crystal, space group, case, experimental value, theory, remark, result
Na3H2F, #71, -, -, PBE0-1/3+SOC, -, bulk modulus 31 GPa
La2AgSi3, #187, -, -, DFT-PBEsol, -, "resistivity times mean free path, ρλ (in the basal plane) 12.71 10⁻¹⁶ Ω m²; resistivity times mean free path, ρλ (along c) 46.12 10⁻¹⁶ Ω m²; Poisson's ratio (Hill average) 0.307; longitudinal speed of sound in a polycrystal 4.816 km/s; transverse speed of sound in a polycrystal 2.543 km/s; elastic Debye temperature 302.3 K"
Al2Si2O7, #12, -, Al2Si2O7 (metakaolinite): formation enthalpy -792.7 kcal/mol (298 K), r2SCAN-L, -, formation energy -2.94 eV per atom
AuAgSn, #129, -, -, r2SCAN+SOC, -, formation energy -0.07 eV per atom
Ca2AlBiO6, I4/m, on the lattice of Sr2AlBiO6, -, r2SCANh, -, theoretical smallest direct gap 2.314 eV
YIn3, I4/mmm, -, -, DFT (r2SCAN), -, "density of states within about 0.2 eV of the Fermi level 0.488 states/eV per atom; mean Fermi velocity 8.002 10⁵ m/s; Drude plasma energy (mean over directions) 5.994 eV; Drude plasma energy (in the basal plane) 5.783 eV; Drude plasma energy (along c) 6.394 eV; resistivity times mean free path, ρλ (mean over directions) 11.57 10⁻¹⁶ Ω m²"
MoNi2P2, P-3m1, -, -, DFT-PBEsol, -, formation energy -0.53 eV per atom
TaZnRhAl, #216, -, -, DFT-PBEsol, -, Poisson's ratio (Hill average) 0.403
Ca3La2, #166, P = 8 GPa, -, PET-OMat-S (machine-learned potential), -, lowest optical phonon at the zone centre (negative if imaginary) 32.71 cm⁻¹
FeCo4Al3, #123, -, -, DFT-PBEsol, -, bulk modulus 198 GPa
HfSn3S3Se5, #156, +1% uniaxial deformation along [11-20], -, r2SCAN+D3(BJ), -, lattice constant a 3.753 Å; lattice constant c 24.41 Å; density 5.685 g/cm³; mean distance to the nearest neighbour 2.631 Å; shortest distance from Sn to its first shell of neighbours 2.592 Å; longest distance from Sn to its first shell of neighbours 2.698 Å
Zr2Se, #164, -, Zr2Se (Pnnm): volume 19.98 Å³/atom (diffraction), GFN1-xTB (tight binding), -, volume 27.0 Å³ per atom
MgPb2S2Se, #139, P = 4 GPa, -, DFT (r2SCAN), -, lowest optical phonon at the zone centre (negative if imaginary) 38.40 cm⁻¹; mean lattice thermal conductivity at 300 K 2.814 W/(m K); lattice thermal conductivity across the c axis at 300 K 3.213 W/(m K); lattice thermal conductivity along the c axis at 300 K 2.016 W/(m K); mean lattice thermal conductivity at 300 K with a single isotope of each element 2.821 W/(m K)
Fe2BiSbO8, Immm, -, -, SevenNet-l3i5 (machine-learned potential), not the ground state; doubtful: the cell and its end members may not have kept one structure, energy of mixing from FeBiO4 and FeSbO4 in the Cmmm structure 7.191 meV/atom
lead(II) oxide, #44, -0.8% (001) biaxial strain, unstrained PbO (P4/nmm): volume 19.84 Å³/atom (diffraction), TPSS, -, volume 19.5 Å³ per atom
rhombohedral lanthanum ferrite, -, P = 2.5 GPa, "LaFeO3 (perovskite, Pnma) at ambient pressure: density 6.631 g/cm³ (from unit-cell volume)", DFT (r2SCAN), -, lattice constant a 5.583 Å; lattice constant c 13.36 Å; density 6.709 g/cm³; mean distance to the nearest neighbour 2.078 Å; shortest distance from Fe to its first shell of neighbours 1.998 Å; longest distance from Fe to its first shell of neighbours 1.998 Å